Calculated properties

AuCu in I4_1/amd, No. 141 | BLYP | computed band gap 0.00 eV
AgAuNb in Cmme, No. 67 | HSE | computed band gap 0.00 eV
Mg2YZn3 in P4/mmm, No. 123 | r²SCAN | computed band gap 0.00 eV
SiTa2 in I4/mcm, No. 140 | rMS-RPBEl | computed band gap 0.00 eV [experimental value: band gap 0 eV (metallic, no gap)]
Ta2Ge in I4/mcm, on the lattice of Hf2Ge | mBEEF | computed band gap 0.00 eV [experimental value: unstrained Ta2Ge (phase not stated): band gap 0 eV (a metal, no gap)]
NbPd4Ti in Pmmm, No. 47 | r2SCAN+SOC | computed band gap 0.00 eV
Cu2NiSn2 in P-6m2, No. 187 | PBEsol+SOC | computed band gap 0.00 eV
CaO5Zn4 in C2/m, No. 12 | DD-RSH-CAM | computed band gap 4.50 eV
GeS4Si3Ti4 in I-42m, No. 121 | HSE | computed band gap 0.00 eV
Cl6Li2Ti in R-3, No. 148, constrained to the Li2HfCl6 lattice | rVV10 | computed band gap 1.98 eV
cubic inverse perovskite Ca3GeO, at 8 GPa | B3PW91 | computed band gap 0.00 eV [experimental value: Ca3GeO (Imma) at ambient pressure: band gap 0.8 eV (powder, diffuse reflectance)]
AlAsInP in Cm, No. 8 | GW (G0W0 from r2SCAN) | computed band gap 1.98 eV